Calculated properties

## ordered Mg₀.₂₅Cd₀.₅Zn₀.₂₅O in C2/m, #12
DFT (r2SCAN) results
lattice constant a: 10.64 Å
lattice constant b: 3.148 Å
lattice constant c: 5.451 Å
density: 6.985 g/cm³
mean distance to the nearest neighbour: 2.193 Å
β of the conventional cell: 99.79 °

## RbCuFCl2 in I4/mcm, S substituting for F, 1 in 6
DFT (r2SCAN) results
lattice constant a: 7.485 Å
lattice constant c: 7.895 Å
mean distance from the doped site to its 2 nearest neighbours: 2.231 Å
change in volume per atom: 2.502 %

## M-YNbO₄
DFT (PBEsol) results
lattice constant a: 6.998 Å
lattice constant b: 10.91 Å
lattice constant c: 5.057 Å
measured: a = 7.645, b = 10.999, c = 5.317 Å (structure refinement by Weitzel & Schröcke, on the paper's own axes)

## hafnon (HfSiO₄), substitutional Au impurity at the Hf site, 1 out of 8
DFT (PBEsol) results
lattice constant a: 6.550 Å
lattice constant c: 6.024 Å
mean distance from the doped site to its 8 nearest neighbours: 2.275 Å
change in volume per atom: -0.021 %